Calculations on Al3V3N8 (Pm) (+1.5% biaxial strain in the (100) plane, other dimensions held) with GGA-PBEsol yield a hole mass (harmonic mean over directions) of 2.324 m_e, an energy relative to the unstrained cell of 5.660 meV/atom and a mean in-plane stress, positive in tension of 4.895 GPa. Calculations on 4H-GeC (P63mc) (-2% biaxial strain in the (0001) plane) with GGA-PBEsol yield a hole mass (harmonic mean over directions) of 0.469 m_e, an energy relative to the unstrained cell of 15.81 meV/atom and a mean in-plane stress, positive in tension of -10.76 GPa. With DFT-LDA, we obtain for CaAg2GeO4 (I-42m) (remark: doubtful) a hole mass (harmonic mean over directions) of 2.955 m_e. With RPBE, we obtain for In2GaAlO6 (Cm) a hole mass (harmonic mean over directions) of 3.150 m_e. With PW91, we obtain for a sheet of SnGeBi4Se8 a hole mass (harmonic mean over directions) of 0.486 m_e. Calculations on ZnCdS2O8 (Amm2) with PBEsol+D3(BJ) (remark: doubtful) yield a hole mass (harmonic mean over directions) of 2.774 m_e. With GFN1-xTB (tight binding), we obtain for titanium dioxide(B) (C2/m) (+1.5% biaxial strain in the (001) plane) (remark: doubtful) a hole mass (harmonic mean over directions) of 3.311 m_e. Experimentally, unstrained TiO2 (anatase, I41/amd) has a hole mass of 0.8 m_e. With DFT-LDA, we obtain for a sheet of HfPtS2Se2 (+0.8% biaxial strain in its plane) a hole mass (harmonic mean over directions) of 0.301 m_e. Calculations on 8H-silicon carbide (+1.6% biaxial strain in the (10-10) plane) with GFN1-xTB (tight binding) yield a hole mass (harmonic mean over directions) of 0.981 m_e. Experimentally, unstrained SiC (4H, P63mc) has a hole mass of 1 m_e (300 K). With GGA-PBEsol, we obtain for Mg2SnSiN4 (I-4) (-1% biaxial strain in the (001) plane) a hole mass (harmonic mean over directions) of 1.108 m_e, an energy relative to the unstrained cell of 1.197 meV/atom and a mean in-plane stress, positive in tension of -1.530 GPa. With GGA-PBEsol, we obtain for Cd3ZnS2Se2 (R3m) (+1.5% biaxial strain in the (11-20) plane) a hole mass (harmonic mean over directions) of 0.189 m_e, an energy relative to the unstrained cell of 2.892 meV/atom and a mean in-plane stress, positive in tension of 1.378 GPa. Calculations on Mg3SnZr2O9 (Cmmm) (at 12 GPa) with vdW-DF-C09 (remark: doubtful) yield a hole mass (harmonic mean over directions) of 1.436 m_e. With DFT-LDA, we obtain for wurtzite copper(I) chloride a hole mass (harmonic mean over directions) of 0.735 m_e. In the lab, CuCl (F-43m) shows a hole mass of 2 m_e (experimental value from a literature table). With GGA-PBEsol, we obtain for LaBi2O4Cl (P4/mmm) (+2.25% shear strain between [110] and [001]) a hole mass (harmonic mean over directions) of 0.996 m_e, an energy relative to the unstrained cell of 0.310 meV/atom and a shear stress of 0.285 GPa. Calculations on MnNiC2O6 (R-3) with GGA-PBE (remark: doubtful) yield a hole mass (harmonic mean over directions) of 3.697 m_e. With r²SCAN+rVV10, we obtain for As3N5 (Imm2) (+1.2% biaxial strain in the (100) plane) a hole mass (harmonic mean over directions) of 1.373 m_e, an energy relative to the unstrained cell of 1.497 meV/atom and a mean in-plane stress, positive in tension of 2.166 GPa. With GGA-PBEsol, we obtain for In3GaAl2N6 (P3m1) (+0.75% uniaxial strain along [1-100]) a hole mass (harmonic mean over directions) of 0.514 m_e, an energy relative to the unstrained cell of 0.428 meV/atom and a uniaxial stress, positive in tension of 1.504 GPa. With GGA-PBEsol, we obtain for AlC2N (P2221) a hole mass (harmonic mean over directions) of 0.455 m_e. Calculations on Mo2SSe3 (P3m1) (+1% biaxial strain in the (0001) plane) with GFN1-xTB (tight binding) (remark: doubtful: it relaxed to a cell whose proportions differ from the given one's by over 8%) yield a hole mass (harmonic mean over directions) of 1.252 m_e, an energy relative to the unstrained cell of 1.834 meV/atom and a mean in-plane stress, positive in tension of 1.517 GPa. Calculations on Sn2HfS6 (P-3m1) with PBE+D3(BJ) yield a hole mass (harmonic mean over directions) of 0.845 m_e. Calculations on BST50 (Amm2) (at 2 GPa) with r2SCAN meta-GGA yield a hole mass (harmonic mean over directions) of 1.200 m_e. Calculations on ScAlN2 (P4/mmm) (+4.5% shear strain between [100] and [001]) with SCAN yield a hole mass (harmonic mean over directions) of 0.351 m_e, an energy relative to the unstrained cell of 14.18 meV/atom and a shear stress of 9.861 GPa. Calculations on Ge2Sc2S5 (P-3m1) with DFT-LDA yield a hole mass (harmonic mean over directions) of 0.395 m_e. Calculations on Sc7InN8 (P2/m) with GGA-PBEsol yield a hole mass (harmonic mean over directions) of 0.422 m_e.